Calculations on tetragonal Y₄ScN₅ (I4/m) with DFT-HSE06 yield a computed band gap of 1.07 eV.
With SevenNet-l3i5 (machine-learned potential), we obtain for orthorhombic Au₂InSb (Pmmm) an enthalpy of formation of -0.12 eV/atom.
With DFT-r2SCAN, we obtain for hexagonal LiAgNaSb (P6₃mc) a frequency of the highest optical mode at Γ in the computed cell of 328.7 cm^-1.
Calculations on hexagonal SnZnZr (P6₃/mmc) with AM05 yield an enthalpy of formation of -0.31 eV/atom.
With r2SCAN+SOC, we obtain for D022 Ni₃Ta (I4/mmm) (ε_biax = -2.4% in the (100) plane) a cell volume per atom of 11.8 A^3/atom. When unstrained Ni3Ta (I4/mmm) is measured, the volume is 12.26 Å³/atom (diffraction).
With DFT (LDA), we obtain for rhombohedral FeBiB₂O₆ (R-3) (remark: not the ground state) a net spin moment of 0.50 μ_B/atom.
Calculations on full-Heusler AlFe₂Ta (ε_biax = +2.4% in the (110) plane) with HSE12s yield a computed band gap of 1.47 eV.
Calculations on hexagonal GaZr₄SiC₂ (P-6m2) with HSE03 yield a cell volume per atom of 16.5 A^3/atom.